First-principles data

Compound & Space group & Case & Functional & Remark & Result & experiment \\
\hline
Ga₃P₂Sb & P4̄m2 & - & DFT-HSE06 & - & minimum optical phonon frequency ω_min at the Γ point (imaginary modes negative) 47.90 cm⁻¹ & - \\
La₄O₄Se₃ & Amm2 & -1.6% equibiaxial strain in (010) & HISS & - & calculated direct band gap 2.215 eV & unstrained La4O4Se3 (Amm2): band gap = 1.9 eV (powder, diffuse reflectance) \\
INU & P4/nmm & - & HSE06+D3(BJ) & - & maximum atom-resolved spin moment 1.586 Bohr magnetons & - \\
Mn-Pt compound Mn₃Pt & Pm3̄m & +3% equibiaxial strain in (110) & DFT-r2SCAN & - & density of electronic states g(E) within roughly 0.2 eV on either side of the Fermi level 0.634 states/eV per atom; average v_F 3.852 10⁵ m/s; spin polarisation near the Fermi level -40.92 %; maximum atom-resolved spin moment 3.704 Bohr magnetons & Mn3Pt (Pm-3m): ordered moment = 3 μB (for Mn, give or take 0.3, at 77 K, by neutron diffraction, on a powder) \\
Hf-Zr-Mo-Rh compound HfZrMoRh & P4mm & - & SevenNet-0 (machine-learned potential) & - & minimum optical phonon frequency ω_min at the Γ point (imaginary modes negative) 76.57 cm⁻¹ & - \\
VMo & Pm-3m & 1 + 1 superlattice & DFT-HSE06 & - & calculated band-gap energy 0.00 eV & - \\
SiSn₂Ti₆ & P6̄2m & - & PET-MAD-S 1.6 (machine-learned potential) & - & isotropic shear modulus μ (Hill approximation) 46.25 GPa; isotropic Young's modulus in the Voigt–Reuss–Hill (VRH) scheme 121.7 GPa; single-crystal elastic constant C11 183.3 GPa; single-crystal elastic constant C12 76.25 GPa; single-crystal elastic constant C13 96.40 GPa; single-crystal elastic constant C33 113.0 GPa & - \\
La4SeS3Po2 & Cm & - & DFT-HSE06 & - & calculated band-gap energy 2.25 eV & - \\
Hf4InGaO2 & P-6m2 & - & DFT-HSE06 & without LO-TO splitting & highest Γ-point phonon frequency 456 cm⁻¹ & - \\
Pt2CuAl & P4/mmm & - & EAM (force field) & doubtful: it relaxed to a cell whose proportions differ from the given one's by over 8% & mean atomic volume 14.0 Å^3/atom & - \\
Sc-Pt-Pd compound Sc₂PtPd & Fm3̄m & - & PET-MAD-S 1.6 (machine-learned potential) & without LO-TO splitting & highest Γ-point phonon frequency 240 cm⁻¹ & - \\
Zr-Ru-In compound Zr₂RuIn & P4/mmm & - & DFT-r2SCAN & - & density of electronic states g(E) within roughly 0.2 eV on either side of the Fermi level 0.772 states/eV per atom; average v_F 2.866 10⁵ m/s & - \\
Hf5Mg & P4/mmm & - & DFT (LDA) & - & density of electronic states g(E) within roughly 0.2 eV on either side of the Fermi level 1.061 states/eV per atom & - \\
ClFGe & Pnma & - & DFT-HSE06 & - & calculated direct band gap 3.924 eV & - \\
KLaRbTe₄Y & P2/m & +0.8% equibiaxial strain in (001) & PET-OMat-S (machine-learned potential) & - & minimum optical phonon frequency ω_min at the Γ point (imaginary modes negative) 44.16 cm⁻¹ & - \\
Nb₂Mn₃Si (niobium manganese silicide) & R3̄m & - & DFT-r2SCAN & without LO-TO splitting & highest Γ-point phonon frequency 476 cm⁻¹ & - \\